Simulation summary

| Compound | Space group | Case | Functional | Remark | Result | measured |
|---|---|---|---|---|---|---|
| InAl₂Sb₃ | No. 156 | - | DFT-PBEsol | - | volume 31.0 Å^3/atom | - |
| YTe | No. 187 | +2.25% isotropic strain within the (0001) plane | DFT-PBEsol | without LO-TO splitting | ω_max(Γ) 176 1/cm | - |
| CoNi3B2 | Fmm2 | +3% uniaxial strain along [001] | DFT-PBE | - | volume 8.9 Å^3/atom | - |
| Pt | - | - | MEAM (force field) | - | VRH shear modulus G 66.23 GPa; E_Hill 184.6 GPa; second-order elastic constant C11 358.6 GPa; second-order elastic constant C12 254.6 GPa; second-order elastic constant C44 77.83 GPa | shear modulus 63 GPa, Young's modulus 171 GPa (fcc, 293 K, static), C11 346.7 GPa (single crystal, 300 K), C12 251 GPa (cubic, single crystal, 298 K), C44 76.5 GPa (single crystal, 300 K) |
| SnSb | No. 191 | under 3 GPa pressure | PET-OMat-S (machine-learned potential) | - | volume 27.6 Å^3/atom | SnSb (Fm-3m) at ambient pressure: volume 28.79 Å³/atom (diffraction) |
| Nb₃Ta₃Al₂ | No. 155 | - | PET-OMAD-S (machine-learned potential) | - | VRH shear modulus G 56.57 GPa; E_Hill 151.2 GPa; second-order elastic constant C11 225.1 GPa; second-order elastic constant C12 111.4 GPa; second-order elastic constant C13 125.0 GPa; second-order elastic constant C33 211.0 GPa | - |
| WBiI | No. 187 | - | DFT-r2SCAN | - | DOS near E_F (about ±0.2 eV) 0.927 states/eV per atom | - |
| B1 ZrC | - | under 20 GPa pressure | DFT-PBEsol | - | lattice parameter a 4.559 Å; theoretical density 7.236 g/cc; mean NN distance 2.280 Å; minimum first-shell coordination distance d_min of C 2.280 Å; largest C–ligand distance in the first coordination shell 2.280 Å; volume strain ε_V -7.062 % | ZrC (B1 (NaCl), Fm-3m) at ambient pressure: a = 4.698 Å (MC_x); ZrC (Fm-3m) at ambient pressure: density 6730 kg/m³ |
| TiAl₂ | No. 225 | - | DFT-PBE | - | volume 19.9 Å^3/atom | TiAl2 (Cmmm): volume 16.09 Å³/atom (diffraction) |
| LiSbS₂ | No. 166 | uniaxial strain ε = +2% along [112̄0] | DFT-PBEsol | - | volume 20.0 Å^3/atom | - |
| La₂PtSi₆ | No. 38 | - | PET-OMat-S (machine-learned potential) | - | formation energy per atom -0.53 eV atom⁻¹ | - |
| fcc NbH₂ | - | - | PW91 | - | volume 7.9 Å^3/atom | volume 7.92 Å³/atom (diffraction) |